Calculated properties

Calculations on Fe2Pt2Ni3 (Cmmm) (+0.5% uniaxial strain parallel to [100]) with PBEsol yield a unit cell dimension a of 3.862 Å, a length of lattice vector b of 17.16 Å, a c-axis length of 2.589 Å, a ρ_calc of 13.12 g/cm3, a mean NN distance of 2.426 Å and a shortest Pt–neighbor distance in the first coordination shell of 2.521 Å. With HSE06, we obtain for tetragonal Mo2B (I4/mcm) (+1% uniaxial strain along [001]) a calculated band gap of 0.00 eV. Experiment gives unstrained Mo2B (I4/mcm) a band gap of 0 eV (a metal, no gap). With r2SCAN+D3(BJ), we obtain for CaCuAuSn2 (P1) (remark: doubtful: it includes the strain energy of another functional's geometry) a ΔE_f of -0.42 eV atom⁻¹. With PET-OMat-S (machine-learned potential), we obtain for YAuSi (P6_3/mmc) (lattice parameters set to YCuSi values) a modulus of rigidity (Hill average) of 69.07 GPa, a VRH Young's modulus of 180.6 GPa, a C11 of 296.5 GPa, a C12 of 149.6 GPa, a C13 of 107.3 GPa and a C33 of 167.7 GPa. With MS-PBEl, we obtain for Fe3Co4Si (I4/mmm) (remark: doubtful: it includes the strain energy of another functional's geometry) a relative energy E_rel (reference: P4/mmm ordering) of 15.15 meV/atom. Calculations on Sr2CuH6 (P-3m1) with r2SCAN yield a bulk modulus B_0 of 53 GPa. With SevenNet-0 (machine-learned potential), we obtain for Pt2Fe5Pd (Imm2) a ΔE_f of -0.07 eV atom⁻¹. Calculations on ZrNiSb (Cmcm) with r2SCAN+D3(BJ) yield an average DOS within approximately ±0.2 eV of the Fermi level of 0.647 states/eV per atom. With MS-B86bl, we obtain for Ge2SnTe4 (C2/m) (remark: doubtful: it includes the strain energy of another functional's geometry) a ΔE_f of -0.08 eV atom⁻¹. Calculations on K2NiF4-type Ca2GeO4 (uniaxially strained by +1.5% along [110], zero transverse strain) with PBEsol yield an energy difference ΔE with respect to the unstrained lattice of 1.967 meV/atom and a longitudinal stress in uniaxial tension (+) or compression (−) of 3.560 GPa. With r2SCAN+SOC, we obtain for V7Ag (Im-3m) a cell volume per atom of 13.7 Å3/atom. Calculations on C8H4Cl2O2 (C2/c) with LDA yield a cell volume per atom of 10.7 Å3/atom. With vdW-DF-cx, we obtain for BaCaNH (P6_3mc) (+1.2% uniaxial strain parallel to [0001]) an effective mass of electrons of 3.09 m_0. With PBEsol, we obtain for Y4SeTe5 (C2/m) (-2.4% biaxial strain in the (010) plane) a cell volume per atom of 31.1 Å3/atom. With PBEsol, we obtain for Ca2Au4GaGe3 (P-4m2) (+1% uniaxial strain along [001], other dimensions held) an average DOS within approximately ±0.2 eV of the Fermi level of 0.404 states/eV per atom, an energy difference ΔE with respect to the unstrained lattice of 0.887 meV/atom and a longitudinal stress in uniaxial tension (+) or compression (−) of 1.462 GPa. With rev-vdW-DF2, we obtain for ordered MoOI0.5Cl3.5 (P1) (0.5 GPa) a cell volume per atom of 23.3 Å3/atom. Calculations on ZnAlInS2Te2 (C2) with PBEsol (remark: doubtful) yield an effective mass of electrons of 0.23 m_0. With r2SCAN+D3(BJ), we obtain for Y2OS2 (P4/nmm) (lattice parameters set to Bi2OS2 values) a mean NN distance of 2.469 Å and an avg. 1NN shell distance (Y site) of 2.539 Å. With r2SCAN, we obtain for Ga4Al3N3As4 (Imm2) (biaxially strained by +1% in the (010) plane) a cell volume per atom of 17.2 Å3/atom. Calculations on CdS (P3m1) with PET-OMat-S (machine-learned potential) yield a cell volume per atom of 26.2 Å3/atom. In the lab, CdS (F-43m) shows a volume of 24.81 Å³/atom (diffraction). With r2SCAN, we obtain for CuAu-type In0.5Ga0.5As a cell volume per atom of 25.5 Å3/atom. Calculations on WPbS2Se2 (P3m1) with r2SCAN+rVV10 yield a ρ_calc of 7.465 g/cm3, a mean NN distance of 2.608 Å, a unit cell dimension a of 3.593 Å, a c-axis length of 12.20 Å and an average of the 6 shortest interatomic distances from the Pb site of 2.634 Å. Calculations on Au2HPSe4 (P1) with GW (G0W0@r2SCAN) yield a calculated minimum direct energy gap of 2.519 eV. Calculations on C8H8BrNO2 (P2_1) (4 GPa) with HSE06+D3(BJ) yield a calculated band gap of 3.24 eV. With PBEsol, we obtain for Mn4HgGaC2 (P-6m2) (spins ferromagnetic) a magnetization M of 0.96 Bohr magnetons per atom. Calculations on InAl2N2As (P3m1) with HSE06 (remark: doubtful: it includes the strain energy of another functional's geometry) yield a ΔE_f of -0.77 eV atom⁻¹. With DD-RSH-CAM, we obtain for ordered Hf0.5Ti0.5O2 (Cmmm) (lattice parameters set to HfGeO4 values) a calculated band gap of 4.87 eV. In experiments on Hf0.5Ti0.5O2 (orthorhombic, Pbcn), the optical gap is 3.42 eV (film, as deposited, indirect allowed transition, XPS Hf:Ti 0.48:0.52, optical absorption). With PBEsol, we obtain for andalusite (Al2SiO5) (4 GPa) a directionally averaged hole effective mass (harmonic mean) of 3.066 m_0 and a median optical transition energy of 12.77 eV. Calculations on rutile TaO2 (biaxially strained by -1.2% in the (110) plane) with PET-MAD-S 1.6 (machine-learned potential) yield an energy difference ΔE with respect to the unstrained lattice of 6.378 meV/atom and a mean in-plane stress (negative in compression) of -7.839 GPa. With PET-OMAD-S (machine-learned potential), we obtain for Ru3Pt2Ag (Cm) (biaxially strained by -0.5% in the (001) plane) an energy difference ΔE with respect to the unstrained lattice of 1.055 meV/atom and a mean in-plane stress (negative in compression) of -2.400 GPa. Calculations on L12 TaIr3 (Pm-3m) with PBEsol yield a cell volume per atom of 14.6 Å3/atom. When it is measured, the volume is 14.67 Å³/atom (diffraction). Calculations on In2Ga3Al2P7 (R3m) with HSE06 yield a calculated minimum direct energy gap of 1.985 eV.